Crystal	Space group	Functional	Bulk modulus [GPa]	lab value
ordered MnSe1.5S0.5	P-3m1, No. 164	r2SCAN+rVV10	36	-
La2CuIn3	Pmm2, No. 25	r2SCAN	59	-
Y4GeS3	R-3m, No. 166	r2SCAN	84	-
BaGa2Si2O8	C2/c	r2SCAN	83	-
TaVMn	Imma, No. 74	r2SCAN	189	-
LaPt2Sb2	P21/m	r2SCAN	115	-
C12H8Cl2FeO4S8	P-1	r2SCAN+rVV10	16	-
LaIrGeO	P4/nmm	r2SCAN	101	-
FeSbO4	I-4m2, No. 119	r2SCAN+U	165	-
MgZr2Rh4Zn	R-3m, No. 166	r2SCAN	175	-
Gd4Ga2O9	P2_1/c, No. 14	r2SCAN	117	-
NiPt3B2	Pm	r2SCAN	218	-
MgCoRuGe	F-43m, No. 216	r2SCAN	154	-
Ni3VSe2S2	Cmm2, No. 35	r2SCAN	48	-
BaAg2Si2	I4/mmm, No. 139	r2SCAN	70	-
Yb2Si2O7	C2/m, No. 12	r2SCAN	156	bulk modulus 141 GPa
CaLa2MnO6	R-3, No. 148	r2SCAN+U	138	-
Ni4AgZn5	P4/mmm, No. 123	r2SCAN	149	-
CdBeTe2	Pna2_1, No. 33	r2SCAN+rVV10	51	-
LaNi4Sn12	Im-3	r2SCAN	80	-
Gd2SnS5	Pbam, No. 55	r2SCAN	82	-
Ag6TiF12	R-3, No. 148	r2SCAN	61	-
LaRuAl4Ge2	P4/mmm, No. 123	r2SCAN	98	-
Ti4GaAsN2	P-6m2, No. 187	r2SCAN	173	-